formula & space group & case & functional & remark & workfunction [eV] & expt. \\
\hline
CsCl-type LiMg & - & (110) slab, 19.4 Å thick film & DFT (PBE) & - & 3.7 & - \\
MgCdZn2O4 & Amm2 & (010) surface, 11.8 Å film & DFT (PBEsol) & - & 5.5 & - \\
B1 yttrium arsenide & - & (001) slab, 8.7 Å thick film & r2SCAN meta-GGA & - & 3.9 & - \\
CaHfSi2 & Amm2 & (010) surface, 8.0 Å film & DFT-LDA & - & 3.8 & - \\
ThFe2CSi & Cmcm & (100) surface, 7.7 Å film & r2SCAN+rVV10 & doubtful & 4.2 & - \\
CoCuSi4 & R-3m & (11-20) surface, 3.9 Å film & DFT (PBE) & - & 4.5 & - \\
RuNiSi2 & Pmn21 & (100) surface, 7.5 Å film & r2SCAN+rVV10 & - & 4.7 & - \\
AgAuPdSn & Pmn2$_1$, #31 & (100) slab, 7.0 Å thick film & DFT (PBEsol) & - & 4.8 & - \\
CoNiSi4 & P4/mmm & (101) surface, 12.3 Å film & DFT (PBEsol) & - & 4.9 & - \\
VSb$_2$ (vanadium diantimonide) & I4/mcm, #140 & (101) slab, 8.4 Å thick film & DFT-LDA & - & 4.5 & - \\
MoSn$_2$ & P6$_2$22, #180 & (0001) slab, 4.9 Å thick film & HSEsol & - & 4.6 & - \\
NbSe2 & P63/mmc & sheet, 4 layers & r2SCAN meta-GGA & - & 5.7 & NbSe2 (P63/mmc): work function = 5.9 eV \\
rocksalt hafnium carbide & Fm$\bar{3}$m, #225 & (001) slab, 7.0 Å thick film & r2SCAN+SOC & - & 3.8 & HfC (Fm-3m): work function = 3.47 eV (298 K) \\
AgRu & P$\bar{6}$m2, #187 & (11$\bar{2}$0) slab, 4.0 Å thick film & r2SCAN meta-GGA & - & 4.4 & - \\
β-MoSi2 & P6222 & (0001) surface, 6.6 Å film & DFT-LDA & - & 4.6 & MoSi2 (I4/mmm): work function = 4.73 eV \\
Zr2SSe2Te & Pm & sheet, 2 layers & PBE+D3(BJ) & doubtful & 5.2 & - \\